{"compound": "MgY4O6", "space_group": "Cmcm", "method": "r2SCAN", "ΔEf [eV/atom]": -3.18}
{"compound": "calcium pyrovanadate (Ca2V2O7)", "space_group": "C2/m", "measured": "Ca2V2O7 (P-1): formation enthalpy -3083 kJ/mol (298 K, Kubaschewski's thermochemical tables)", "method": "HSE06", "ΔEf [eV/atom]": -2.88}
{"compound": "LiNbO3-type ZnGeO3", "space_group": "R3c", "method": "r²SCAN+rVV10", "ΔEf [eV/atom]": -1.76}
{"compound": "In3AsS2", "space_group": "Immm", "method": "r2SCAN", "ΔEf [eV/atom]": -0.49}
{"compound": "Ca7SnTa12O38", "space_group": "P1", "system": "no spin", "method": "r²SCANh", "ΔEf [eV/atom]": -3.11}
{"compound": "LaNiSn", "space_group": "Pnma", "method": "r²SCAN+rVV10", "ΔEf [eV/atom]": -0.67}
{"compound": "PdTe4", "space_group": "Pmna", "method": "r2SCAN", "ΔEf [eV/atom]": -0.13}
{"compound": "NbFeAl", "space_group": "Amm2", "method": "r2SCAN", "ΔEf [eV/atom]": -0.30}
{"compound": "BiSbTe2S", "space_group": "R3m", "method": "r²SCAN+D4", "ΔEf [eV/atom]": -0.26}
{"compound": "Y4RhAl", "space_group": "F-43m", "method": "r2SCAN", "ΔEf [eV/atom]": -0.53}
{"compound": "CdCu2Y2", "space_group": "P4/mbm", "method": "r2SCAN", "ΔEf [eV/atom]": -0.31}
{"compound": "sodium strontium orthoborate (NaSrBO3)", "space_group": "P21/c", "method": "r2SCAN", "ΔEf [eV/atom]": -2.76}